First-principles data

PBEsol gives monoclinic MgSe₂ [C2/c] an E_form of -0.7 eV per atom.

r2SCAN gives thiourea (CH₄N₂S) [Pnma] (-1.2% uniaxial strain along [001]) a CBM effective mass of 1.43 mₑ.

r2SCAN+D3(BJ) predicts that monoclinic C₂N₂O₆Se₂ [C2/c] has a hole effective mass mh* harmonically averaged over directions of 3.514 mₑ.

HSE06 gives monoclinic CuRhF₆ [C2/m] (C2/m order with 33% unlike pairs) (remark: doubtful: it includes the strain energy of another functional's geometry) an E_form of -1.6 eV per atom.

r2SCAN gives Ta2FeSi2 [P4/mbm] an average volume per atom of 14 Å3/atom.

optB88-vdW gives tetragonal Au₂USi₂ [I4/mmm] a reflectance R at λ = 589 nm of 53.40 %, an optical constant n at 589 nm of 3.662, an imaginary refractive index (589 nm) of 3.115, an optical constant n at 193 nm of 1.542 and an imaginary refractive index (193 nm) of 2.298.

PBEsol predicts that NaH6PO6 [P212121] (at 2.5 GPa) has an average volume per atom of 9 Å3/atom. In experiments on NaH6PO6 (P212121) at ambient pressure, the volume is 9.77 Å³/atom (diffraction).

EAM (force field) gives Ni2ZrTi [C2/m] (remark: doubtful: it relaxed to a cell whose proportions differ from the given one's by over 8%) an average volume per atom of 15 Å3/atom.

r2SCAN+rVV10 gives monoclinic C₅FeSe₅ [C2/c] (+1% biaxial strain in the (100) plane) a hole effective mass mh* harmonically averaged over directions of 1.177 mₑ.

HSE06+D3(BJ) gives orthorhombic C₄H₆N₂Te₂Ge [Pmmn] (at 2 GPa) a calculated band gap of 3.0 eV.

PBEsol predicts that orthorhombic Fe₂ReSi₃ [Cmmm] has a crystal density of 7.529 g/cm^3, an average nearest-neighbor distance of 2.393 Å, a length of lattice vector a of 4.868 Å, a lattice constant b of 8.967 Å, a lattice parameter c of 3.862 Å and an average of the 10 shortest interatomic distances from the Re site of 2.509 Å.

GFN1-xTB (tight binding) gives cubic BN [F-43m] (+1% biaxial strain in the (111) plane) an E(ε) − E(0) of 3.765 meV/atom and an average in-plane stress (tensile positive) of 10.00 GPa.

HSE06 gives orthorhombic TiSiO₄ [Pmmm] a calculated minimum direct energy gap of 2.910 eV.

mTASK gives tetragonal Li₂BaGeS₄ [I-42m] a hole effective mass mh* harmonically averaged over directions of 0.964 mₑ.

evGW0@r2SCAN predicts that monoclinic AlGa₄In₃As₈ [Pm] has a calculated minimum direct energy gap of 0.796 eV.

MS2 predicts that rhombohedral Cu₂LuLaO₆ [R32] (remark: doubtful: it includes the strain energy of another functional's geometry) has an E_form of -2.1 eV per atom.